Computed values

## Pb2CaB6O12 (R-3)
mBJ results
calculated smallest valence-to-conduction band gap at the same k-point: 6.266 eV

## HfLaNO₂ (Pmma, no. 51), pressurized to 5 GPa
HSE06@PBE results
calculated smallest valence-to-conduction band gap at the same k-point: 2.508 eV
expt.: HfLaNO2 (Pnma) at ambient pressure: band gap 3.35 eV

## Zr3Se5Te (R3)
SCAN results
calculated smallest valence-to-conduction band gap at the same k-point: 1.102 eV

## Zn₂Be₂STe₃ (R3m, no. 160), +2.25% shear deformation between [112̄0] and [0001]
HSE06 results
calculated smallest valence-to-conduction band gap at the same k-point: 1.677 eV
strain energy Es: 1.104 meV/atom
shear stress: 0.674 GPa

## K₃SiH₇ (P4/mbm, no. 127)
HSE06@PBE results
calculated smallest valence-to-conduction band gap at the same k-point: 4.063 eV

## ordered Mg₀.₄Zn₀.₆S (Imm2, no. 44)
HSE06 results
calculated smallest valence-to-conduction band gap at the same k-point: 3.674 eV

## C₂₂H₁₄N₂O₂S (C2/c, no. 15), +1.6% biaxial strain parallel to (100), zero out-of-plane strain
PBE0-1/3 results
calculated smallest valence-to-conduction band gap at the same k-point: 3.846 eV

## C₈H₆N₂O₂Te₄ (P1̄, no. 2), +3% equibiaxial strain in (010)
r2SCAN+D3(BJ) results
remark: doubtful: the gap is so narrow that the bands may be crossed or inverted
calculated smallest valence-to-conduction band gap at the same k-point: 0.257 eV

## Zn₅MgSe₂Te₄ (P3m1, no. 156)
WC results
calculated smallest valence-to-conduction band gap at the same k-point: 0.820 eV

## Zr₂SrBaO₆ (R3m, no. 160), pressurized to 15 GPa
HSE06 results
remark: doubtful: the cell's symmetry or starting geometry may have kept it from a lower structure
calculated smallest valence-to-conduction band gap at the same k-point: 5.001 eV

## C₁₄H₁₂O₈S₄ (P1̄, no. 2), +2% biaxial strain parallel to (001), zero out-of-plane strain
HSE06+D3 results
calculated smallest valence-to-conduction band gap at the same k-point: 1.831 eV

## AgKO₂ (Pmmm, no. 47)
LDA (VWN) results
calculated smallest valence-to-conduction band gap at the same k-point: 1.166 eV

## CuGe₂As₃ (Cc, no. 9), pressurized to 1 GPa
HSE06 results
calculated smallest valence-to-conduction band gap at the same k-point: 0.213 eV

## GaB₂Sb₃ (Imm2, no. 44)
PBEsol+D3(BJ) results
remark: doubtful: the gap is so narrow that the bands may be crossed or inverted
calculated smallest valence-to-conduction band gap at the same k-point: 0.432 eV

## Mo₃SSe₅ (Cm, no. 8), -1.5% equibiaxial strain in (001)
HSE06+D3(BJ) results
calculated smallest valence-to-conduction band gap at the same k-point: 1.986 eV

## C₁₀H₁₈Br₂N₄S₂Sn (P1̄, no. 2), pressurized to 3 GPa
SCAN0 results
calculated smallest valence-to-conduction band gap at the same k-point: 5.499 eV

## ordered AlP₀.₅As₀.₅ (R3m, no. 160), -0.8% equibiaxial strain in (101̄0)
GW (G₀W₀@r2SCAN) results
calculated smallest valence-to-conduction band gap at the same k-point: 3.106 eV

## CoZrLiSi (F4̄3m, no. 216)
HSEsol results
calculated smallest valence-to-conduction band gap at the same k-point: 2.513 eV
hole effective mass (harmonic mean over directions): 0.992 m0
Hill shear modulus: 104.1 GPa
Young's modulus (Voigt–Reuss–Hill average): 258.1 GPa
C11: 292.0 GPa
C12: 102.2 GPa

## MgPb₃S₄ (P4/mmm, no. 123), +2% equibiaxial strain in (001)
SCAN0 results
calculated smallest valence-to-conduction band gap at the same k-point: 1.768 eV

## C₁₂H₁₂CrO₆ (R3, no. 146), pressurized to 1 GPa
HSE06+D3(BJ) results
calculated smallest valence-to-conduction band gap at the same k-point: 4.467 eV

## SbIn₃Te₆ (P2₁/m, no. 11)
HSEsol results
calculated smallest valence-to-conduction band gap at the same k-point: 1.024 eV

## C₁₈H₁₀F₆ (P1̄, no. 2), pressurized to 2 GPa
DD-PBE0 results
calculated smallest valence-to-conduction band gap at the same k-point: 2.406 eV

## Hg₂Pb₃Se₂Te₃ (R3m, no. 160)
rSCAN results
remark: doubtful: the gap is so narrow that the bands may be crossed or inverted
calculated smallest valence-to-conduction band gap at the same k-point: 0.573 eV

## Cd₂Ge₃O₈ (C2/m, no. 12), -2.4% uniaxial deformation along [100]
r²SCAN results
calculated smallest valence-to-conduction band gap at the same k-point: 2.486 eV

## neon (Im3̄m, no. 229), +1% equibiaxial strain in (001)
HSE06+D3 results
calculated smallest valence-to-conduction band gap at the same k-point: 14.69 eV
strain energy Es: 0.037 meV/atom
direction-averaged in-plane stress σip (positive for tension): -0.006 GPa
expt.: unstrained Ne (solid, Fm-3m): band gap 21.4 eV (single crystal)

## InLaS₂ (R3̄m, no. 166), +3% equibiaxial strain in (0001)
evGW0@r2SCAN results
calculated smallest valence-to-conduction band gap at the same k-point: 2.715 eV

## C₁₅H₇Cl₂N₄O₂ (P2₁/c, no. 14), pressurized to 2 GPa
HSE06+D3(BJ) results
remark: doubtful: the cell isn't fully relaxed
calculated smallest valence-to-conduction band gap at the same k-point: 0.740 eV
hole effective mass (harmonic mean over directions): 1.183 m0

## ordered Mg₀.₅Cd₀.₅Se (P6̄m2, no. 187)
LDA results
remark: doubtful: the gap is so narrow that the bands may be crossed or inverted
calculated smallest valence-to-conduction band gap at the same k-point: 0.526 eV

## Cu₃K₂FrSb₂ (R3̄m, no. 166)
HSE06 results
calculated smallest valence-to-conduction band gap at the same k-point: 1.724 eV

## LaCoO3 (R-3c)
HSE06 results
calculated smallest valence-to-conduction band gap at the same k-point: 2.674 eV
expt.: band gap 0.3 eV

## In4SnSe8 (R3m), -1.5% uniaxial strain along [1-100]
r²SCAN results
remark: doubtful: the gap is so narrow that the bands may be crossed or inverted
calculated smallest valence-to-conduction band gap at the same k-point: 0.165 eV

## Pt₂K₂RbCsTe₄ (C2, no. 5), +1% biaxial strain parallel to (010), zero out-of-plane strain
DD-r2SCANH+SOC results
calculated smallest valence-to-conduction band gap at the same k-point: 2.267 eV